Simulation summary

- In2SiF6 (space group Fm-3m): r²SCAN+rVV10 shear elastic modulus 3 GPa, modulus of elasticity in tension 10 GPa
- Ca2RhH6 (space group Fm-3m), (111) face: DFT-r2SCAN work function 1.4 eV
- ZnHf4N3 (space group P63/mmc): DFT-r2SCAN E_f -1.5 eV/atom
- Nb10ZnAl4 (space group P42/mnm): DFT-r2SCAN total magnetic moment per atom 0.0 μB/atom
- LaYGaN3 (space group C2/c): r²SCAN+rVV10 E_f -1.4 eV/atom
- Li2HgGeO4 (space group Pmn21): a fit to the RPA's screening (on r²SCAN's bands) range-separation parameter μ 1.34 Å⁻¹
- calcium silicon nitride (CaSiN2) (space group P212121): an estimate of Ce³⁺'s light (PBEsol ΔSCF and a learned potential's force constants, scaled to measurement) estimated Ce³⁺ 5d→4f emission energy 2.48 eV
- NaLiIn2Te4 (space group R-3m): r²SCAN+rVV10 E_f -0.7 eV/atom
- Cd16PdTe16 (space group I-43m), (100) surface: DFT-r2SCAN specific surface energy 0.6 J m⁻²
- Cr3Ru2HgGe (space group P4/nmm): DFT-r2SCAN shear elastic modulus 55 GPa, modulus of elasticity in tension 141 GPa
- Ti2NiPt (space group Pmmn), (010) face: learned potential, on a structure that it relaxed and DFT didn't carbon adsorption energy predicted by a machine-learning interatomic potential on a structure optimised by the potential rather than by DFT 1.48 eV, oxygen adsorption energy predicted by a machine-learning interatomic potential on a structure optimised by the potential rather than by DFT -1.65 eV, carbon adsorption energy minus oxygen adsorption energy from a machine-learning force field (MLFF), on an MLFF-optimised structure not optimised by DFT 3.14 eV
- La3AsS3 (space group P213): DFT-r2SCAN shear elastic modulus 39 GPa, modulus of elasticity in tension 99 GPa
- SbB3O6 (space group R3): DFT-r2SCAN total magnetic moment per atom 0.0 μB/atom
- Mo3Te4 (space group R-3), (10-11) face: RPBE O adsorption energy (RPBE) 0.55 eV, C adsorption energy (RPBE) 3.71 eV, RPBE adsorption energy of C relative to that of O 3.16 eV
- vanadium dioxide(M1), bands: r2scan, kelvin: 600: r²SCAN+DMFT on the frontier bands at 600 K, paramagnetic Eg from paramagnetic frontier-band DMFT 0.0 eV [expt.: VO2 (P21/c): band gap 0.6 eV (298 K)]
- Li8Ti18N27 (space group P-31m): DFT-r2SCAN shear elastic modulus 101 GPa, modulus of elasticity in tension 250 GPa
- NaSi13C12H9 (space group P1): DFT-r2SCAN incompressibility 54 GPa
- Ti2OTe2 (space group I4/mmm): DFT-r2SCAN total magnetic moment per atom 0.0 μB/atom
- chalcopyrite zinc silicon arsenide: HSE06 with spin-orbit coupling calculated electronic band gap 1.7 eV [expt.: band gap 1.74 eV (chalcopyrite, 298 K, pseudodirect)]
- RbAl3Sb2Te2 (space group I-4m2): G0W0 from r²SCAN calculated fundamental band gap from G₀W₀ 2.32 eV
- Au2TiTe6 (space group P-3m1): r²SCAN+D4 (remark: the magnetic order is undecided) total magnetic moment per atom 0.0 μB/atom
- CsHS4 (space group P1): r²SCAN+rVV10 total magnetic moment per atom 0.0 μB/atom
- Zn16RuSi15N32 (space group P1), start: r²SCAN: GW (G0W0 from r²SCAN) calculated electronic band gap 2.6 eV
- MgCdZnF6 (space group P42nm): DFT-r2SCAN incompressibility 103 GPa